Q: What does DFT-PBE give for TaNbC (P3m1, No. 156)?
A: The lattice constant a is 3.128 Å, the lattice constant c is 4.972 Å, the density is 11.27 g/cm³, the mean distance to the nearest neighbour is 2.195 Å and the shortest distance between two atoms is 2.194 Å.

Task: estimate the DFT-PBE result for PtPdSi2 (Pmc21).
Answer: lattice constant a 3.568 Å, lattice constant b 6.066 Å, lattice constant c 5.618 Å, density 9.767 g/cm³, mean distance to the nearest neighbour 2.445 Å and shortest distance between two atoms 2.424 Å

Q: What does DFT-PBEsol give for PbSnSSe (R3m)?
A: The lattice constant a is 4.182 Å, the lattice constant c is 20.49 Å, the density is 7.016 g/cm³, the mean distance to the nearest neighbour is 2.921 Å and the shortest distance between two atoms is 2.881 Å.

Q: What does DFT-PBEsol give for a substitutional arsenic impurity at the sulfur site (AsS) in cooperite (PtS) (-1% biaxial strain in the (001) plane, 1/16 doping)?
A: The lattice constant a is 3.439 Å, the lattice constant c is 6.175 Å, the mean distance from the doped site to its 4 nearest neighbours is 2.371 Å and the change in volume per atom is 0.913 %.

Q: What does DFT-PBEsol give for TiSi (Cmmm, No. 65)?
A: The lattice constant a is 3.619 Å, the lattice constant b is 4.135 Å, the lattice constant c is 3.787 Å, the density is 4.452 g/cm³, the mean distance to the nearest neighbour is 2.619 Å and the shortest distance between two atoms is 2.619 Å.
In experiments on TiSi (yeite, FeB type, Pnma), the density is 4.24 g/cm³ (single crystal, calculated from EBSD cell and empirical formula).

Q: What does DFT-PBE give for K3B2Nb3O12 (P-62m, No. 189)?
A: The lattice constant a is 8.893 Å and the lattice constant c is 3.931 Å.
When it is measured, a = 8.779, c = 3.983 Å (diffraction).

Q: What does DFT-PBEsol give for BaNbMnAs2 (I-4m2, No. 119)?
A: The lattice constant a is 3.981 Å, the lattice constant c is 13.72 Å, the density is 6.642 g/cm³, the mean distance to the nearest neighbour is 2.711 Å and the shortest distance between two atoms is 2.548 Å.

Task: estimate the DFT-r2SCAN result for a sheet of ZrSn2S6.
Answer: lattice constant a 3.672 Å, lattice constant b 19.21 Å, mean distance to the nearest neighbour 2.565 Å, height between the outermost atoms 2.943 Å and mean distance from S to its 3 nearest neighbours 2.578 Å

Q: What does DFT-PBEsol give for a substitutional carbon impurity at the nitrogen site (CN) (next to 3 Ge) in ordered Sn1.5Ge1.5N4 (R3, No. 146) (site fraction 1/16)?
A: The lattice constant a is 10.15 Å, the lattice constant c is 6.200 Å, the mean distance from the doped site to its 3 nearest neighbours is 1.996 Å and the change in volume per atom is 1.170 %.

Q: What does DFT-PBEsol give for BiSb3 (R3m)?
A: The lattice constant a is 4.377 Å, the lattice constant c is 22.47 Å, the density is 7.674 g/cm³, the mean distance to the nearest neighbour is 2.968 Å and the shortest distance between two atoms is 2.942 Å.

Task: estimate the DFT-PBEsol result for a substitutional silver impurity at the gold site (AgAu) in PdAu (R-3m, No. 166) (site fraction 1/16).
Answer: lattice constant a 2.820 Å, lattice constant c 13.69 Å, mean distance from the doped site to its 12 nearest neighbours 2.807 Å and change in volume per atom -0.111 %

Q: What does DFT-PBEsol give for Ge3SSeTe (P3m1, No. 156)?
A: The lattice constant a is 3.952 Å and the lattice constant c is 9.862 Å.